Computed values

[DFT (r2SCAN)] rhombohedral TiTe2 [R-3m, No. 166], 2D form, 2 layers: workfunction = 5.0 eV [observed: TiTe2 (1T-CdI2 type, P-3m1): work function 5.5 eV ((001) face, very-low-energy electron diffraction)]
[DFT (r2SCAN)] cubic Ag4TeO4S [P213, No. 198], substitutional Se impurity at the S site (SeS), 1 in 4: substitution energy E_sub = 3.2 eV
[hybrid DFT (HSE06)] tetragonal Sn3IrCa [I4mm, No. 107], (100) slab, 4.7 Å film: calculated band gap = 0.0 eV
[PET-MAD-S 1.6 (machine-learned potential)] Cs4LiAg3Ti2Te8 [C2]: polycrystalline transverse sound velocity = 1.356 km s⁻¹, Debye temperature ΘD from the average sound velocity = 136.0 K
[DFT (r2SCAN)] cubic PdSe2, substitutional Ga impurity at the Pd site (GaPd), 1 in 8: average DOS within approximately ±0.4 eV of the Fermi level = 0.544 states/eV per atom
[DFT (PBEsol)] rhombohedral HfAs [R3m, No. 160], neutral As vacancy (VAs) (site 2 of 2), 28-atom cell, Hf-rich: formation energy E_f = 1.3 eV
[DFT (PBEsol)] trigonal Mo4Ti4C3N5 [P3m1, No. 156], substitutional W impurity at the Mo site (WMo) (site 2 of 4), 25% W: average DOS within approximately ±0.4 eV of the Fermi level = 0.491 states/eV per atom
[GAM] tetragonal Sn4Ru4Sr3 [I-42m, No. 121]: average DOS within approximately ±0.4 eV of the Fermi level = 0.710 states/eV per atom
[DFT (PBEsol)] orthorhombic Ga2Co3Ge [Cmmm, No. 65], substitutional Si impurity at the Ge site (SiGe), 1 in 4: average DOS within approximately ±0.4 eV of the Fermi level = 0.566 states/eV per atom, near-EF spin polarization = 15.70 %, net μ_spin per cell = 5.794 Bohr magnetons, maximum local spin moment = 0.564 Bohr magnetons
[DFT (r2SCAN)] monoclinic Ga4AgCa [C2/m, No. 12], (001) slab, 15.5 Å film: workfunction = 4.4 eV
[BEEF-vdW] monoclinic Sc4GeBiTe2 [P2/m, No. 10]: cell volume per atom = 25 Å^3/atom
[DFT (PBEsol)] NdAlH6 [R-3m], (11-20) surface, 6.3 Å film: ionization energy = 4.9 eV
[DFT (LDA)] orthorhombic Zn4Ag3CuLi [Imm2, No. 44] (remark: doubtful: it includes the strain energy of another functional's geometry): enthalpy of mixing ΔH_mix from the I4/mmm end members LiAg4Zn4 and LiCu4Zn4 = 17.38 meV/atom
[DFT (r2SCAN)] monoclinic Al3GaN3P [Cm, No. 8]: cell parameter a = 22.12 Å, unit cell dimension b = 3.308 Å, unit-cell parameter c = 5.716 Å
[mBJ] tetragonal Bi3Mg4Rb [P4/mmm, No. 123], neutral Rb vacancy (VRb), 32-atom cell: calculated largest Eg near the Fermi energy = 1.126 eV, calculated electronic gap between occupied and empty levels = 0.000 eV
[MACE-MPA-0 (machine-learned potential)] monoclinic Cu5NiIr [Cm, No. 8]: heat of formation = 0.1 eV per atom
[SCAN+rVV10] rhombohedral TiCr2MnSe6 [R3, No. 146], substitutional Zn impurity at the Cr site (ZnCr) (site 1 of 2), 1 in 6 (remark: doubtful: it includes the strain energy of another functional's geometry): substitution energy E_sub = 1.2 eV
[DFT (PBEsol)] monoclinic AlGaBAs3 [Cm, No. 8] (remark: without LO-TO splitting): top zone-centre optical mode = 603 1/cm
[MS-PBEl] rhombohedral MoV7 [R-3m, No. 166]: average DOS within approximately ±0.4 eV of the Fermi level = 1.467 states/eV per atom
[DFT (LDA)] cubic IrCs3H6 [Fm-3m, No. 225]: CBM effective mass = 0.50 m_0
[hybrid DFT (HSE06)] YbPb [P4/mmm], (101) surface, 5.5 Å film (remark: doubtful: it includes the strain energy of another functional's geometry): E_surf = 0.5 J/m^2
[DFT (PBEsol)] tetragonal Al6Cu [I4/mmm, No. 139], (001) slab, 13.4 Å film: calculated band gap = 0.0 eV
[DFT (r2SCAN)] Zn6AgAu8, (0001) surface slab, about 11 Å thick (on the ordered crystal's own axes), with Pd for the outermost Au (remark: doubtful): average DOS within approximately ±0.2 eV of the Fermi level = 0.339 states/eV per atom
[DFT (r2SCAN)] kesterite-type ZnCu2GeTe4: cell parameter a = 6.030 Å, unit-cell parameter c = 11.97 Å
[HSE12s] SrNi2Ga9 [P6/mmm], Cd substituting for Ga (2-fold site), 1 in 18: average DOS within approximately ±0.4 eV of the Fermi level = 0.283 states/eV per atom
[r2SCAN+SOC] monoclinic Zn2Ca3As4 [C2/m, No. 12], (010) slab, 4.1 Å film: ionization energy = 3.9 eV
[HISS] BaSrSbCl [R3m]: incompressibility = 22 GPa
[DFT (r2SCAN)] tetragonal NiRhFeMo [I-4m2, No. 119], (100) slab, 9.1 Å film (remark: doubtful: it includes the strain energy of another functional's geometry): E_surf = 2.8 J/m^2
[rev-vdW-DF2] Ba2Ag2S2Se [C2/m], (001) surface, 11.9 Å film: ionization energy = 4.5 eV
[PET-OMat-S (machine-learned potential)] cubic Pt2Yb [Fd-3m, No. 227], neutral Pt vacancy (VPt), 24-atom cell, Yb-rich: formation energy E_f = 0.6 eV
[vdW-DF-cx] orthorhombic CoNbP [Pnma, No. 62], (010) slab, 5.4 Å film: workfunction = 4.2 eV
[DFT (PBEsol)] monoclinic BaI2O6 [C2/c, No. 15], (110) slab, 12.3 Å film: E_surf = 0.3 J/m^2